Li3TlTe3 in Pm-3m, +1% biaxial strain in the (111) plane, other dimensions held by DFT-PBE → computed E<sub>gap</sub> 0.0 eV
HfZrSi3 in Cc by DFT-PBE → computed E<sub>gap</sub> 0.0 eV
monoclinic Ni<sub>4</sub>GeSi<sub>3</sub> in Pm by DFT-r2SCAN → computed E<sub>gap</sub> 0.0 eV
orthorhombic Sn<sub>2</sub>Cu<sub>3</sub>Co<sub>3</sub> in Amm2, -4.5% biaxial strain parallel to (001) by RPBE → computed E<sub>gap</sub> 0.0 eV
orthorhombic CdCa<sub>2</sub>GeO<sub>5</sub> in Pmm2 by DFT-r2SCAN → computed E<sub>gap</sub> 2.2 eV
rhombohedral MoSTe in R3m, at p = 2 GPa by HSE06@PBE → computed E<sub>gap</sub> 0.6 eV
GaAlO3 in R3c by DFT-PBE → computed E<sub>gap</sub> 3.6 eV; vs lab value: GaAlO3 (alloy, R-3c): band gap 6.45 eV (film, XPS energy-loss onset)
trigonal SiH in P-3m1, under biaxial strain of -3% in the (0001) plane, other dimensions fixed by HSE06@PBE → computed E<sub>gap</sub> 2.6 eV
monoclinic Sn<sub>2</sub>Ge<sub>2</sub>SeTe<sub>3</sub> in Cm by DFT-PBE → computed E<sub>gap</sub> 0.3 eV
chalcopyrite ZnGeAs<sub>2</sub> by DFT-HSE06 → computed E<sub>gap</sub> 1.0 eV; vs lab value: band gap 1.15 eV (chalcopyrite, at Γ)
hexagonal MoW<sub>2</sub>N<sub>3</sub> in P-6m2, under biaxial strain of +2% in the (0001) plane, other dimensions fixed by DFT-PBEsol → computed E<sub>gap</sub> 0.0 eV
rhombohedral NbKO<sub>3</sub> in R3m by DFT-HSE06 → computed E<sub>gap</sub> 3.8 eV
monoclinic W<sub>2</sub>InCuO<sub>8</sub> in P2 by GW (G0W0 from PBEsol) → computed E<sub>gap</sub> 1.2 eV
orthorhombic HfWO<sub>4</sub> in Pmn2<sub>1</sub> by DFT-PBE → computed E<sub>gap</sub> 0.0 eV
Ru3Ir in P-3m1, -1% biaxial strain in the (11-20) plane by vdW-DF-cx → computed E<sub>gap</sub> 0.0 eV
zinc-blende AlP, -2% biaxial strain parallel to (001) by DFT-r2SCAN → computed E<sub>gap</sub> 1.7 eV; vs lab value: unstrained AlP (F-43m): band gap 2.45 eV (300 K, indirect)
trigonal Ga<sub>2</sub>PAs in P3m1 by LDA (VWN) → computed E<sub>gap</sub> 0.8 eV; vs lab value: GaP0.5As0.5 (alloy, F-43m): band gap 2.05 eV
monoclinic PtZrSe<sub>4</sub> in P2/m, constrained to the TiPtSe<sub>4</sub> lattice by PBE+D3(BJ) → computed E<sub>gap</sub> 0.0 eV
triclinic V<sub>2</sub>O<sub>5</sub> in P-1 by DFT-HSE06 → computed E<sub>gap</sub> 3.3 eV; vs lab value: V2O5 (Pmmn): band gap 2.34 eV
orthorhombic MoWO<sub>6</sub> in Pmn2<sub>1</sub>, +2% biaxial strain parallel to (010) by HSE06@PBE → computed E<sub>gap</sub> 3.3 eV
W<sub>2</sub>Se<sub>3</sub>Te, freestanding sheet, -1% in-plane biaxial strain by LDA+SOC → computed E<sub>gap</sub> 1.1 eV
tetragonal AlIn<sub>7</sub>As<sub>8</sub> in P-42m by DFT-HSE06 → computed E<sub>gap</sub> 0.7 eV
InAlPBi in R3m by DFT-PBEsol → computed E<sub>gap</sub> 0.0 eV
monoclinic WSnO<sub>5</sub> in Pm, +0.75% biaxial strain parallel to (010) by PBE0@PBE → computed E<sub>gap</sub> 3.0 eV
spinel MoNa<sub>2</sub>O<sub>4</sub> by DFT-PBEsol → computed E<sub>gap</sub> 4.3 eV; vs lab value: optical gap 4.57 eV (absorption edge from [F(R)hv]^2 plot, UV-Vis diffuse reflectance)
tetragonal WHfO<sub>5</sub> in I4mm, at p = 6 GPa by HSE06@PBE → computed E<sub>gap</sub> 3.4 eV
IrAl3 in C2/m by DFT-PBEsol → computed E<sub>gap</sub> 0.0 eV
orthorhombic Sn<sub>4</sub>SrBa<sub>3</sub>O<sub>12</sub> in Pmm2 by DFT-PBEsol → computed E<sub>gap</sub> 1.3 eV
trigonal In<sub>2</sub>AsSb in P3m1, constrained to the In<sub>2</sub>PSb lattice by DFT-HSE06 → computed E<sub>gap</sub> 0.0 eV; vs lab value: InAs0.50Sb0.50 (alloy, zinc blende, F-43m): band gap 0.11 eV (film, 5 K, magneto-infrared transmission)
BaZrO2F2 in R3m by HSE06@PBE → computed E<sub>gap</sub> 6.1 eV
GeSb<sub>2</sub>S<sub>4</sub>, freestanding sheet by PBE0@PBE → computed E<sub>gap</sub> 1.1 eV
WMo2S6, sheet by HSE06@PBE → computed E<sub>gap</sub> 2.4 eV